First-principles data

Au2 Br5 Cl1 Cs2 (Fmm2, #42) (+3% biaxial (001) strain at constant perpendicular cell length) was studied in HSE06@PBE, where its theoretical lowest direct band-gap energy E_dir equals 1.642 eV.
α-MoTe2 (at 0.5 GPa) was studied in LDA (VWN), where its theoretical lowest direct band-gap energy E_dir equals 1.030 eV. Measurements on MoTe2 (P63/mmc) find a smallest direct gap of 1.06 eV (roughly, as the A exciton's energy, at an unstated temperature, by spectroscopic ellipsometry, on exfoliated multilayer flakes).
Within PBEsol+U, Hf1 O4 Zr1 (P2_1, #4) is found to have a theoretical lowest direct band-gap energy E_dir of 4.098 eV.
S2 Sn1 (I-42d, #122) was studied in r²SCAN+D3(BJ), where its theoretical lowest direct band-gap energy E_dir equals 2.006 eV. Measurements on S2 Sn1 (P-3m1) find a smallest direct gap of 2.88 eV (optical measurement).
Within HSE06@PBE, B1 In1 P1 Sb1 (R3m, #160) is found to have a theoretical lowest direct band-gap energy E_dir of 1.324 eV.
Within PBE, B2 N1 P1 (Cm, #8) (-0.75% biaxial strain parallel to (001)) is found to have a theoretical lowest direct band-gap energy E_dir of 1.191 eV.
ruarsite (RuAsS) was studied in HSE06, where its theoretical lowest direct band-gap energy E_dir equals 2.068 eV.
tetragonal PbTiO3 (uniaxially strained by -1.5% along [100]) was studied in HSE06, where its theoretical lowest direct band-gap energy E_dir equals 3.800 eV.